[DFT-r2SCAN] monoclinic Hf4NiB [No. 10]: volume = 17.2 Å³/atom
[r²SCAN+U] monoclinic K4Fe3AlO8 [No. 9]: net magnetic moment = 0.00 μB/atom
[DFT-r2SCAN] rhombohedral LaFe4Si2 [No. 166]: density = 6.33 g/cm³, energy above competing phases = 7 meV/atom, cohesive energy = 4.94 eV/atom, states at Fermi level = 0.61 per eV per atom
[DFT-r2SCAN] GaGe2As [Pmn21]: calculated band gap = 0.58 eV
[r²SCAN+rVV10] monoclinic Au4MoTe4 [No. 4]: volume = 27.5 Å³/atom
[DFT-r2SCAN] NiPd6Sb [Fm-3m]: volume = 15.2 Å³/atom
[r²SCAN+rVV10] ScPtAs [Pnma]: volume = 16.9 Å³/atom
[DFT-r2SCAN] orthorhombic ScMn3Si [No. 62]: largest atomic moment = 3.71 μB, magnetisation = 0.00 T, size of the spin polarisation at Fermi level = 0.00 %, lead of parallel spins over the best other order = -174 meV per magnetic atom
[GW (G₀W₀@HSE06)] rhombohedral sodium azide [No. 166]: calculated band gap = 8.32 eV
[r²SCAN+U] cubic Mn7SnO12 [No. 205]: net magnetic moment = 1.45 μB/atom
[r²SCANh] trigonal manganese(II) bromide [No. 147]: calculated least direct gap = 4.28 eV, density = 4.42 g/cm³; vs experiment: MnBr2 (P-3m1): band gap = 5.1 eV (film, 2 layers, 1.7 K, scanning tunnelling spectroscopy), density = 4.385 g/cm³ (298 K, specific gravity 25/4 C)
[r²SCAN+rVV10] orthorhombic lead chromate [No. 62]: density = 6.40 g/cm³, energy above competing phases = 19 meV/atom, cohesive energy = 4.82 eV/atom; vs experiment: density = 6.21 g/cm³ (orthorhombic); PbCrO4 (P21/c): cohesive energy = 2519.2 kJ/mol (298.15 K, atomisation enthalpy at 298 K)